First-principles data

- ReS6Ta2 [No. 8]: HSE06+D3(BJ) cell volume per atom 17.3 Å^3/atom
- C12H8Br2AuN4 [No. 2]: rVV10 (remark: without LO-TO splitting) highest phonon wavenumber at q = 0 (without LO–TO splitting) 3129 1/cm
- Ba2GeS2Se2 [No. 11], on the lattice of Ba2SiSe2S2: PBEsol conduction-band effective mass 0.50 m₀
- InGa5P2As4 [P3m1]: TPSSh calculated band gap 0.80 eV
- Au6Ca2In [No. 225]: MS2 density of electronic states g(E) within roughly 0.2 eV on either side of the Fermi level 0.267 states/eV per atom
- C10H8BrNO2S [No. 2]: HSE06+D3 cell volume per atom 12.0 Å^3/atom
- Cd4O8SiSn [No. 10]: PBEsol calculated band gap 0.62 eV
- C5FeO5 [No. 15], at 0.5 GPa: DD-PBE0 calculated band gap 6.72 eV
- Mg4MnCd3S4Te4 [Cm], +4.5% uniaxial strain along [010]: PBEsol magnetic moment 0.31 μB/atom
- AgAl4 [No. 166], -3.6% uniaxial strain along [1-100], other dimensions held: LDA density of electronic states g(E) within roughly 0.2 eV on either side of the Fermi level 0.300 states/eV per atom
- zeta-FeZn13: PBEsol calculated band gap 0.00 eV
- NbMoMgC [P-3m1]: r2SCAN density of electronic states g(E) within roughly 0.2 eV on either side of the Fermi level 0.613 states/eV per atom
- Ag7Cu [No. 139]: PBEsol (remark: doubtful: the k-mesh, or the interpolation on it, may be too coarse) average distance from each atom to its closest neighbor 2.817 Å, cell parameter a 5.731 Å, c 7.826 Å
- Ag3Fe2IrNi [No. 8]: HSE06 formation enthalpy 0.15 eV per atom
- F6ScTl [No. 148], on the lattice of InTlF6: optB88-vdW calculated smallest direct gap 3.973 eV
- BHfRh3 [No. 221]: PBEsol mass per unit volume 12.22 g/cm^3, average distance from each atom to its closest neighbor 2.206 Å, cell parameter a 4.075 Å, average distance from the Hf site to its 12 nearest neighbors 2.882 Å
- I6MgSr2 [No. 12]: PET-MAD-S 1.6+D3(BJ) (machine-learned potential) G_Hill 5.99 GPa, Young's modulus (Voigt–Reuss–Hill average) 15.54 GPa, VRH Poisson's ratio 0.296
- AuCl4K [No. 15]: WC (remark: doubtful: it includes the strain energy of another functional's geometry) formation enthalpy -0.94 eV per atom [measured: AuCl4K (P21/c): formation enthalpy = -609 kJ/mol (isoperibol solution calorimetry)]
- Br4Li2Mg [No. 65]: PBEsol+D3(BJ) calculated band gap 4.49 eV
- YbFe2O4 [R-3m]: PBEsol maximum site-projected spin moment 3.088 μ_B
- ordered Cr3Sn0.5Si0.5 [No. 147]: r2SCAN (remark: doubtful) density of electronic states g(E) within roughly 0.4 eV on either side of the Fermi level 0.778 states/eV per atom, energy relative to the Pm-3 ordering -18.43 meV atom⁻¹
- LiNbO3-type O3SnZn [No. 161], +1.5% biaxial strain in the (11-20) plane, other dimensions held: BEEF-vdW calculated smallest direct gap 0.908 eV [measured: unstrained O3SnZn (R3c): band gap = 3.4 eV]
- Mg2O3Se2Zn3 [No. 1], on the lattice of Mg2Zn3S2O3: r2SCAN hole effective mass (harmonic mean over directions) 1.996 m₀
- C2H6O6 [No. 14]: r²SCAN+D3(BJ)-ATM conduction-band effective mass 3.67 m₀
- AuIr3Y4 [No. 123], at 1.5 GPa: r2SCAN cell volume per atom 20.5 Å^3/atom
- BiInSb2Te6 [No. 44], +1.2% shear strain between [001] and [010]: EV93 density of electronic states g(E) within roughly 0.2 eV on either side of the Fermi level 0.459 states/eV per atom
- C28H26Si2 [No. 2]: LDA (remark: doubtful: it includes the strain energy of another functional's geometry) formation enthalpy 0.02 eV per atom
- CrIrPd6 [P4/mmm]: LDA density of electronic states g(E) within roughly 0.2 eV on either side of the Fermi level 1.466 states/eV per atom, spin polarisation near the Fermi level 16.78 %, maximum site-projected spin moment 2.635 μ_B
- SSe [No. 1], at 6 GPa: r²SCAN+D3(BJ) conduction-band effective mass 0.18 m₀
- Ca4Cu3Ni [No. 25]: r²SCAN-L density of electronic states g(E) within roughly 0.2 eV on either side of the Fermi level 0.447 states/eV per atom
- Co5Ni5Pd2 [No. 12], -1% biaxial strain in the (010) plane: PBEsol cell volume per atom 11.0 Å^3/atom
- orthorhombic SeSn [No. 62], +2.4% shear strain between [100] and [010]: r²SCAN+rVV10 average distance from each atom to its closest neighbor 2.755 Å, minimum first-shell distance around Se 2.755 Å, largest Se–ligand distance in the first coordination shell 2.776 Å